Calculated properties

Measurements on CsCdAuS2 (Cmme) find a = 6.583, b = 14.055, c = 6.037 Å (diffraction, on the paper's own axes).
Task: estimate the vdW-DF2 result for CsCdAuS2 (space group Cmme).
Answer: lattice parameter a 6.978 Å, unit-cell edge length b 14.168 Å and lattice parameter c 6.432 Å

Measurements on ZnAl2O4 (Fd-3m) find a shear modulus of 95.1 GPa (gahnite, Voigt-Reuss-Hill average, Brillouin scattering), a Young's modulus of 242 GPa (spinel, ceramic, fully dense), a C11 of 295 GPa (spinel, single crystal, 298 K, Brillouin scattering) and a C12 of 163 GPa (spinel, single crystal, 298 K, Brillouin scattering).
Q: What does DFT-HSE06 give for ZnAl₂O₄ spinel?
A: The polycrystalline shear modulus G is 111 GPa, the tensile modulus (isotropic) is 283 GPa, the isotropic Poisson ratio ν is 0.277, the second-order elastic constant C11 is 305 GPa, the second-order elastic constant C12 is 165 GPa and the second-order elastic constant C13 is 165 GPa.

Q: What does HSE06+D3 give for Cs₂HgCl₄ (space group Pnma, No. 62)?
A: The calculated bandgap energy is 4.34 eV.

In the lab, HoVO4 (I41/amd) shows a volume of 12.98 Å³/atom (diffraction).
Task: estimate the r²SCANh result for HoVO4 (space group I41/amd).
Answer: cell volume per atom 13.0 Å^3/atom

In the lab, RuP4 (P-1) shows a volume of 15.44 Å³/atom (diffraction).
Task: estimate the BLYP result for beta-RuP4 (space group P-1).
Answer: cell volume per atom 16.7 Å^3/atom

Experiment gives SmCrO3 (Pm-3m) a volume of 11.50 Å³/atom (diffraction).
Q: What does DFT (LDA) give for SmCrO3 (space group Pnma)?
A: The cell volume per atom is 10.7 Å^3/atom.

Experimentally, LaPt2 (Fd-3m) has a volume of 19.63 Å³/atom (diffraction).
Q: What does DFT-HSE06 give for C15 LaPt2 (space group Fd-3m)?
A: The cell volume per atom is 19.9 Å^3/atom.

Q: What does optB88-vdW give for CsCdInTe₃ (space group C2/c, No. 15)?
A: The formation energy from the elements is -0.66 eV/atom.

Q: What does r²SCANh give for Be (space group P6₃/mmc, No. 194) (remark: the same as without the splitting, since it has no polar mode)?
A: The highest Γ phonon frequency (with NAC) is 720 cm^-1.

In the lab, NaCrSi2O6 (C2/c) shows a volume of 10.50 Å³/atom (297 K, diffraction).
Q: What does PBEsol, at 300 K with vibrations, on the crystal relaxed again in that give for NaCrSi2O6 (space group C2/c)?
A: The cell volume per atom is 10.6 Å^3/atom.

When LuN (Fm-3m) is measured, the band gap is 1.55 eV (rock-salt).
Task: estimate the DFT-HSE06 result for rock-salt LuN.
Answer: calculated bandgap energy 0.91 eV

As measured, EuSe (Fm-3m) has a C44 of 22.8 GPa (NaCl type, single crystal).
Q: What does BLYP give for rock-salt EuSe?
A: The second-order elastic constant C33 is 92.6 GPa, the second-order elastic constant C44 is 22.7 GPa and the second-order elastic constant C66 is 22.7 GPa.

Task: estimate the B3LYP result for Ag₆Mo₁₀O₃₃ (space group P1̄, No. 2) (remark: it relaxed far from the starting structure).
Answer: calculated bandgap energy 3.79 eV

Experiment gives Gd3Ga5O12 (Ia-3d) a bulk modulus of 168 GPa (garnet, single crystal, from measured elastic constants, Brillouin scattering).
Task: estimate the DFT (LDA) result for Gd₃Ga₅O₁₂ garnet.
Answer: bulk modulus B0 182 GPa

As measured, InPS4 (I-4) has a band gap of 3.44 eV.
Q: What does HSE06+D3 give for InPS₄ (space group I4̄, No. 82)?
A: The calculated bandgap energy is 3.54 eV.

When LaCu2 (P6/mmm) is measured, a = 4.346, c = 3.82 Å (300 K, powder X-ray diffraction).
Q: What does r²SCANh give for LaCu₂ (space group P6/mmm, No. 191)?
A: The lattice parameter a is 4.315 Å and the lattice parameter c is 3.861 Å.

Measurements on RbCu2VS4 (Ama2) find a volume of 22.71 Å³/atom (293 K, diffraction).
Task: estimate the r²SCAN+D3 result for RbCu₂VS₄ (space group Ama2, No. 40).
Answer: cell volume per atom 22.0 Å^3/atom

When MoSe2 (P63/mmc) is measured, the C11 is 191 GPa (single crystal, micro-Brillouin light scattering) and the C12 is 49 GPa (single crystal, micro-Brillouin light scattering).
Task: estimate the r²SCAN+rVV10 result for 2H-MoSe₂.
Answer: polycrystalline shear modulus G 34.8 GPa, tensile modulus (isotropic) 84.7 GPa, isotropic Poisson ratio ν 0.218, second-order elastic constant C11 185 GPa, second-order elastic constant C12 46.0 GPa and second-order elastic constant C13 11.4 GPa

In the lab, YAl3(BO3)4 (R32) shows a volume of 9.02 Å³/atom (diffraction).
Task: estimate the r²SCAN+rVV10 result for YAB (YAl3(BO3)4) (space group R32).
Answer: cell volume per atom 8.9 Å^3/atom

Measurements on Cs2NaBiCl6 (Fm-3m) find an optical gap of 3.1 eV (powder, diffuse reflectance).
Q: What does B3LYP give for Cs2NaBiCl6 (space group Fm-3m)?
A: The calculated bandgap energy is 5.00 eV.

Measurements on NiAl (Pm-3m) find a C44 of 113 GPa (β2 (CsCl type), single crystal, 298 K).
Q: What does BLYP give for CsCl-type NiAl?
A: The second-order elastic constant C33 is 182 GPa, the second-order elastic constant C44 is 92.2 GPa and the second-order elastic constant C66 is 92.2 GPa.

Measurements on InP (F-43m) find a volume of 25.41 Å³/atom (diffraction).
Task: estimate the vdW-DF3-opt2 result for zinc-blende InP (space group F-43m).
Answer: cell volume per atom 25.9 Å^3/atom

Experimentally, USi3 (Pm-3m) has a = 4.035 Å (Cu3Au type).
Task: estimate the PBE+D3 result for USi₃ (space group Pm3̄m, No. 221).
Answer: lattice parameter a 3.973 Å

In the lab, BaSn2S5 (orthorhombic) shows a band gap of 2.35 eV (single crystal, approximate value).
Q: What does DFT-HSE06 give for BaSn₂S₅ (space group Pccn, No. 56)?
A: The calculated bandgap energy is 2.65 eV.